Calculated properties

formula, symmetry, system, measured, functional, remark, result
L12 MnNi3, Pm-3m, -0.8% biaxial strain in the (001) plane, unstrained Ni0.75Mn0.25 (Pm-3m): saturation moment per atom = 1.02 μB (atomically ordered), HSE06, -, magnetization M 1.5 μB per atom
3R-MoTe2, R3m, -, "MoTe2 (P21/m): formation enthalpy = -84 kJ/mol (powder, 298.15 K, quoted from O'Hare and Hope)", HSE06, doubtful: it includes the strain energy of another functional's geometry, formation energy per atom -0.3 eV per atom
SnAgHf4N2, P-6m2, -, -, PBEsol, -, formation energy per atom -1.1 eV per atom
HfCd5MgO8, Immm, -, -, r2SCAN, -, hole conductivity effective mass (directional harmonic mean) 0.840 m0; maximum zone-centre vibrational frequency of the computational cell 609.1 cm⁻¹; alloy formation enthalpy from the Fm-3m parent compounds Mg6HfO8 and Cd6HfO8 26.15 meV per atom
Ga2Al3InN6, Cm, -, -, r2SCAN, -, static dielectric constant κ 10
ZrLa2N3, P-3m1, -, -, HSE06, -, lowest zone-centre optic mode frequency (negative when imaginary) 91.03 cm⁻¹
NaInSe2, P-3m1, -, -, HSE06, -, calculated energy band gap 1.9 eV
FeCr3V4, C2, -, -, LDA, doubtful: it includes the strain energy of another functional's geometry, alloy formation enthalpy from the Imma parent compounds VCr and VFe -56.45 meV per atom
AgTaTiC, R3m, -, -, PBEsol, -, "second-order elastic constant C13 111.9 GPa; second-order elastic constant C33 258.6 GPa; second-order elastic constant C44 31.84 GPa; free-carrier plasma energy averaged over all directions 1.670 eV; basal-plane Drude plasma energy ħω_p 1.777 eV; ħω_p,c 1.431 eV"
VTiSi2C4, Pm, -, -, r2SCAN-L, -, formation energy per atom -0.1 eV per atom
TiHf2GeC4, P3m1, -, -, SCAN+rVV10, -, V/N 14 Å3/atom
AlRh2Ta, I4/mmm, -, -, PBEsol+DMFT, -, calculated energy band gap 0.0 eV
Zn2SSe, R3m, -, -, LDA, doubtful: it includes the strain energy of another functional's geometry, relative energy vs. the P3m1 polymorph -3.97 meV per atom
CdB2O4, Cccm, -, -, r2SCAN+D3(BJ)-ATM, -, calculated lowest direct bandgap 3.814 eV
Mg6SeTe5, R3, -, -, PBEsol, -, calculated energy band gap 2.2 eV
Ru3WGe4, R3, -, -, r2SCAN+D3(BJ), -, electronic DOS in a window of about ±0.2 eV centered on the Fermi energy 0.636 states/eV per atom
Be2MgSe2S, Cc, -, -, optB86b-vdW, -, formation energy per atom -1.1 eV per atom
TaAl3, Pm-3m, -, -, PBEsol, without LO-TO splitting, ω_max(Γ) 337 cm⁻¹
Al2Ni3Y, Cmmm, -, -, PBEsol, without LO-TO splitting, ω_max(Γ) 463 cm⁻¹
In3Pd3Pt3Sc2Zr, Imm2, +2% biaxial strain in the (100) plane, -, PBEsol, -, lowest zone-centre optic mode frequency (negative when imaginary) 30.98 cm⁻¹
AlIn2AgF6, Fm-3m, -, -, PET-MAD-S 1.6 (machine-learned potential), without LO-TO splitting, ω_max(Γ) 564 cm⁻¹
Sn3Si6C, Imm2, -, -, HSE06, -, lowest zone-centre optic mode frequency (negative when imaginary) 56.51 cm⁻¹
AgCuNb, P63/mmc, -, -, r2SCAN, -, electronic DOS in a window of about ±0.4 eV centered on the Fermi energy 0.337 states/eV per atom; maximum zone-centre vibrational frequency of the computational cell 238.2 cm⁻¹; alloy formation enthalpy from the P6/mmm parent compounds NbCu2 and NbAg2 37.30 meV per atom
MgScTiCSn, Pmmm, +1.5% uniaxial strain along [010], -, PBEsol, -, electronic DOS in a window of about ±0.2 eV centered on the Fermi energy 0.595 states/eV per atom; total energy per atom referenced to zero strain 2.107 meV per atom; applied uniaxial stress (σ > 0 for tension) 2.611 GPa